Task: estimate the GGA-PBEsol result for MgCu4In (space group #216).
Answer: density of electronic states g(E) within roughly 0.2 eV on either side of the Fermi level 0.453 states/eV per atom

Task: estimate the SCAN result for VRu4Ge3 (space group I4/mmm).
Answer: average volume per atom 13.3 Å3/atom

Q: What does HSE give for Ti3HfCN3 (space group #123)?
A: The formation enthalpy is -1.60 eV/atom.

Q: What does r²SCAN give for LiNaPb2Cl6 (space group R3) (R3 order with 25% unlike pairs)?
A: The lattice constant a is 7.126 angstrom, the c lattice constant is 18.53 angstrom, the crystal density is 4.016 g/cm³ and the average nearest-neighbor distance is 2.695 angstrom.

Task: estimate the r²SCAN+rVV10 result for VScO3 (space group #194) (remark: doubtful: it includes the strain energy of another functional's geometry).
Answer: formation enthalpy -3.07 eV/atom

Q: What does HSE give for strontium orthoplumbate (Sr2PbO4) (space group #139)?
A: The formation enthalpy is -2.01 eV/atom.
Measurements on Sr2PbO4 (Pbam) find a formation enthalpy of -1565 kJ/mol, or -2.317 eV/atom (powder, 298.15 K, isoperibol solution calorimetry in 6M HCl).

Q: What does TM give for Ca2Cu3AlPb4 (space group P-4m2) (remark: doubtful: it includes the strain energy of another functional's geometry)?
A: The formation enthalpy is -0.04 eV/atom.

Q: What does GGA-PBEsol give for Hg2Ge2TeSe (space group #11)?
A: The average volume per atom is 24.9 Å3/atom.

Task: estimate the optB88-vdW result for VPt3Se5Te3 (space group #156).
Answer: density of electronic states g(E) within roughly 0.4 eV on either side of the Fermi level 0.440 states/eV per atom, spin polarization near the Fermi level 46.51 % and highest spin magnetic moment among all atomic sites 1.728 μ_B

Task: estimate the GGA-PBEsol result for CsNaLiSb (space group P21/m).
Answer: vt (polycrystal) 1.388 km/s and Debye temperature from elastic wave velocities 138.1 K

Q: What does TPSS give for SrNa2S2 (space group #164)?
A: The theoretical energy gap is 3.15 eV.

Task: estimate the r²SCAN+D3(BJ) result for HfTaTeSSe2 (space group #12) ((010) in-plane biaxial strain of +0.8%).
Answer: d_max from Te to its first coordination shell 2.834 angstrom and εzz (z normal to the (010) plane) -0.178 %